Calculated properties

- Al2Hf2O7 (C2/m): PBEsol effective mass of electrons 0.51 m₀
- CaInSbSe (R3m, rhombohedral): PBEsol ΔH_f -0.8 eV/atom
- ordered Ga₀.₂Al₀.₈N (I4̄, tetragonal), ε_[110] = +1%, uniaxial: evGW0@r2SCAN calculated minimum direct band gap 5.237 eV
- Li₂NbVS₄ (P6̄m2, hexagonal): r²SCAN minimum optical phonon frequency ω_min at the Γ point (imaginary modes negative) 65.39 cm-1
- L12 TaCo₃ (Pm3̄m, cubic), ε_[111] = +3%, uniaxial: LDA cell volume per atom 11 Å^3/atom [expt.: unstrained TaCo3 (Pm-3m): volume 12.36 Å³/atom (diffraction)]
- A-type Y2O3 (P-3m1), -1% uniaxial strain along [11-20]: HSE06 mean transverse strain ε_trans 0.472 %
- TiSiC₂ (Pmm2, orthorhombic): LDA (remark: doubtful) average band velocity magnitude at E_F 4.538 10⁵ m/s
- Fe₅Cd (Cmmm, orthorhombic): r²SCAN magnetic moment 2.2 μ_B/atom
- rhombohedral BaBiO₃: RPA@r2SCAN ΔH_f -2.0 eV/atom
- IrPtNiGa (P4/nmm): PBEsol+DMFT calculated band gap E_g 0.0 eV
- VCoSi (Pnma, orthorhombic), +3% (010) biaxial strain, out-of-plane dimension fixed: PBEsol electronic DOS in a window of about ±0.4 eV centered on the Fermi energy 0.823 states/eV per atom, strain energy per atom 30.92 meV/atom, half-trace of the in-plane stress tensor (compression negative) 13.29 GPa
- Pb5Se2S2Te (Immm): PET-OMat-S (machine-learned potential) ΔH_f -0.5 eV/atom
- NpFe₂ (Fd3̄m, cubic): PBEsol+SOC (remark: doubtful) magnetic moment 0.0 μ_B/atom [expt.: saturation moment per atom 0.867 μB (cubic Laves phase (MgCu2 type), magnetization)]
- ordered Sr₀.₇₅Ca₀.₂₅ZrO₃ (P4̄2m, tetragonal): HSE06 cell volume per atom 14 Å^3/atom
- V12SnAs3 (Fm-3): PET-MAD-S 1.6 (machine-learned potential) aggregate compressional wave velocity V_P 6.505 km s⁻¹, aggregate shear-wave velocity V_S 3.568 km s⁻¹, elastic Debye temperature θ_D 496.9 K
- Sb2Al5P4As3 (R3m): PBEsol electronic DOS in a window of about ±0.4 eV centered on the Fermi energy 0.322 states/eV per atom